{"formula": "ordered AlAs0.8Sb0.2", "sg": "I-4, no. 82", "case": "uniaxial strain ∥ [001]: +0.8%", "xc": "HSE06", "computed direct gap Eg,dir [eV]": 2.364}
{"formula": "Zn3SSeTe", "sg": "Imm2, no. 44", "xc": "HSE06", "computed electronic band gap [eV]": 2.1}
{"formula": "lithium monosilicide (LiSi)", "sg": "P3m1, no. 156", "experiment": "LiSi (I41/a): formation enthalpy -36.61 kJ/mol (powder, 298 K)", "xc": "vdW-DF", "E_form [eV atom⁻¹]": -0.1}
{"formula": "Au2Ti", "sg": "I4/mmm, no. 139", "case": "-2.4% equibiaxial strain in (100)", "xc": "r2SCAN", "net magnetic moment μ [Bohr magnetons per atom]": 0.2}
{"formula": "CaRbSbI6", "sg": "P312, no. 149", "case": "(0001) in-plane biaxial strain of +1.5%, no out-of-plane cell relaxation", "xc": "HSE06", "computed direct gap Eg,dir [eV]": 3.276, "E_strained − E_unstrained [meV atom⁻¹]": 1.877, "mean in-plane stress σ∥ (positive = tensile) [GPa]": 0.392}
{"formula": "CsRb3Te4", "sg": "Pm", "xc": "PBEsol", "hole conductivity effective mass (directional harmonic mean) [m_e]": 0.565, "G_VRH [GPa]": 8.90, "Young's modulus E in the Hill approximation [GPa]": 22.18, "highest Γ-point phonon frequency of the simulation cell [cm⁻¹]": 159.3, "ΔH_mix relative to CsTe (Pbam) and RbTe (Pbam) [meV atom⁻¹]": 4.204, "ν (Hill average)": 0.246}
{"formula": "Cd2As3P", "sg": "C2", "xc": "r2SCAN", "electron band mass [m_e]": 0.25}
{"formula": "sulvanite-type copper vanadium telluride", "xc": "PET-OMAD-S (machine-learned potential)", "atomic volume [Å³/atom]": 25}
{"formula": "Ag5YBa2S6", "sg": "C2/m, no. 12", "case": "+1% equibiaxial strain in (010)", "xc": "PBEsol", "remark": "without LO-TO splitting", "highest Γ-point phonon frequency [cm⁻¹]": 322}
{"formula": "AlInZnS4", "sg": "I-4, no. 82", "case": "fixed ZnGaAlS4 cell", "xc": "HSE06", "computed electronic band gap [eV]": 3.5}
{"formula": "Ta2HgO6", "sg": "Imm2, no. 44", "xc": "PBEsol", "hole conductivity effective mass (directional harmonic mean) [m_e]": 2.369}
{"formula": "Te3SeO8", "sg": "Ama2, no. 40", "experiment": "Te3SeO8 (P-1): volume 14.64 Å³/atom (diffraction)", "xc": "HSE06+D3(BJ)", "atomic volume [Å³/atom]": 15}